We ran hybrid DFT (HSE06) on a (11-20)-oriented Ga2Pd2YBa surface in P-3m1 (9.0 Å thick film) (remark: doubtful: it includes the strain energy of another functional's geometry) and found that its surface energy is 0.92 J/m2.

We ran DFT (r2SCAN) on a (100)-oriented PtCo2Ir surface in P4/nmm (5.6 Å thick film) and found that its magnetic moment is 1.30 μB/atom.

We ran PET-OMAD-S (machine-learned potential) on a (10-10)-oriented AuLaS2 surface in R-3m (7.7 Å thick film) and found that its surface energy is 0.41 J/m2.

We ran DFT (r2SCAN) on a Te-for-Ga substitution (Te_Ga) in α-Ga2O3 in R-3c (sublattice concentration 1/16) and found that its lattice constant a is 5.056 Å, its lattice constant c is 13.49 Å, its mean distance from the doped site to its 6 nearest neighbours is 2.329 Å and its change in volume per atom is 3.237 %.

We ran DFT (r2SCAN) on In2Sc3Te6 in C2/m and found that its shortest distance between two atoms is 2.912 Å.

We ran DFT (r2SCAN) on a slab model of the (100) surface of InPtRhHf (~8 Å thick) and found that its density of states within about 0.2 eV of the Fermi level is 0.569 states/eV per atom.

When a neutral C vacancy (site 4 of 6) in TiSi4TaC6 in P3m1 (48-atom cell) is calculated with hybrid DFT (HSE06), the density of states within about 0.4 eV of the Fermi level is 0.169 states/eV per atom.

We ran r2SCAN+rVV10 on a neutral Ge vacancy (V_Ge) in Co7Zr4Ge6 in Im-3m (34-atom host supercell, chemical potentials taken from the elemental phases) (remark: doubtful: it includes the strain energy of another functional's geometry) and found that its formation energy is 3.19 eV.

We ran hybrid DFT (HSE06) on a (10-11)-oriented NiRh4Si2 surface in R-3m (10.3 Å thick film) and found that its density of states within about 0.2 eV of the Fermi level is 0.291 states/eV per atom, its spin polarisation near the Fermi level is 14.73 % and its largest spin moment on one atom is 1.315 μB.

When a Cd-for-Ga substitution (Cd_Ga) in Ga2PdCa5 in Fmmm (sublattice concentration 1/8) is calculated with DFT-PBEsol (remark: doubtful: the k-mesh, or the interpolation on it, may be too coarse), the lattice constant a is 10.58 Å, the lattice constant b is 10.74 Å and the lattice constant c is 15.34 Å.

We ran DFT-PBEsol on a (11-20)-oriented double perovskite CoFeLa2O6 surface in R-3 (8.2 Å thick film) and found that its surface energy is 1.12 J/m2.

We ran PET-OMat-S (machine-learned potential) on Ga3Al2Sb3Se3 in Pmm2 and found that its shear modulus (Hill average) is 19.16 GPa, its Young's modulus (Hill average) is 47.75 GPa, its highest zone-centre vibration of the computed cell is 336.0 cm⁻¹, its energy of mixing from Al5Sb3Se3 and Ga5Sb3Se3 in the Pmm2 structure is 17.25 meV/atom, its Poisson's ratio (Hill average) is 0.246 and its longitudinal speed of sound in a polycrystal is 3.581 km/s.

When SrBaGeS4 in P21/m is calculated with hybrid DFT (HSE06), the calculated band gap is 3.60 eV.

When Pt2NiAgAl6 in P3m1 is calculated with DFT-PBEsol (remark: without LO-TO splitting), the highest zone-center phonon is 383 cm-1.

When Mg2NaRbP2 in P4mm is calculated with Hartree-Fock, the bulk modulus is 23 GPa.

We ran hybrid DFT (HSE06) on a (101)-oriented InAu2Mg3 surface in P4/mmm (12.5 Å thick film) (remark: doubtful: it includes the strain energy of another functional's geometry) and found that its surface energy is 0.89 J/m2.

We ran DFT (r2SCAN) on a (110)-oriented AlCuPtMn surface in F-43m (6.4 Å thick film) and found that its work function is 4.62 eV.

We ran MS-PBEl on a Lu-for-Ba substitution (Lu_Ba) in Nb5Ba2O9 in P4/mmm (sublattice concentration 1/4) and found that its density of states within about 0.4 eV of the Fermi level is 0.239 states/eV per atom.

When a neutral Cd vacancy (V_Cd) (site 1 of 6) in Cd8S5SeTe2 in Pmm2 (calculated in a cell of 32 atoms) is calculated with r2SCAN+D4 (remark: doubtful: the moment doesn't fit the electron count, so bands are partly filled on this k-mesh), the net spin moment of the cell is 0.728 μB and the largest spin moment on one atom is 0.179 μB.

We ran DFT (r2SCAN) on AlZn5Sr6 in P2/m and found that its lattice constant a is 5.483 Å, its lattice constant b is 7.872 Å and its lattice constant c is 8.675 Å.

We ran PBEsol+SOC on a neutral Co vacancy (V_Co) in Co2PrSi2 in I4/mmm (calculated in a cell of 25 atoms) and found that its density of states within about 0.4 eV of the Fermi level is 1.760 states/eV per atom, its net spin moment of the cell is 8.724 μB, its largest spin moment on one atom is 1.754 μB and its largest orbital moment on one atom, in size is 1.457 μB.

We ran DFT-PBEsol on a (100)-oriented InCdCsP2 surface in C2/m (20.5 Å thick film) and found that its calculated band gap is 0.71 eV.

When an Ir-for-Co substitution (Ir_Co) in CoZr5Sb3 in P63/mcm (sublattice concentration 1/4) is calculated with DFT-PBEsol, the density of states within about 0.4 eV of the Fermi level is 0.700 states/eV per atom.

We ran SOGGA on a (11-20)-oriented GaZnRu2Sc4 surface in R-3m (11.4 Å thick film) (remark: doubtful: it includes the strain energy of another functional's geometry) and found that its surface energy is 1.68 J/m2.

When a neutral Se vacancy (4-fold site) in CsGaSe2 in C2 (32-atom cell, from the pure elements) is calculated with AM05 (remark: doubtful: it includes the strain energy of another functional's geometry), the formation energy is 2.28 eV.

We ran MACE-MPA-0 (machine-learned potential) on TiZrHf2N4 in C2/m (remark: without LO-TO splitting) and found that its highest zone-center phonon is 511 cm-1.

We ran DFT (r2SCAN) on HgSbAs in P3m1 and found that its calculated band gap is 0.00 eV.

When Cr2SrAs2 in I4/mmm is calculated with DFT (r2SCAN) (remark: not the ground state), the density of states within about 0.4 eV of the Fermi level is 0.545 states/eV per atom, the spin polarisation near the Fermi level is -19.64 % and the largest spin moment on one atom is 2.725 μB. Measurements on it find an ordered moment of 1.9 μB (for Cr, give or take 0.1, at 12 K, by neutron diffraction, on a polycrystal).

We ran hybrid DFT (HSE06) on neutral Ar in an interstitial position (Ar_i) in MnCaF6 in P312 (calculated in a cell of 24 atoms) and found that its calculated widest gap near the Fermi level is 5.129 eV, its calculated gap between filled and empty levels is 5.129 eV, its net spin moment of the cell is 9 μB and its largest spin moment on one atom is 2.867 μB.

When NiRhLaSi2 in P4/nmm is calculated with DFT-PBEsol, the formation energy is -0.99 eV/atom.

We ran optB88-vdW on a (010)-oriented Zn2NiSc3 surface in Cmmm (13.7 Å thick film) (remark: doubtful) and found that its density of states within about 0.2 eV of the Fermi level is 0.809 states/eV per atom.

When a neutral Fr vacancy (V_Fr) in PbFrF3 in R3c (calculated in a cell of 30 atoms) is calculated with SCAN0, the calculated widest gap near the Fermi level is 3.536 eV and the calculated gap between filled and empty levels is 0.000 eV.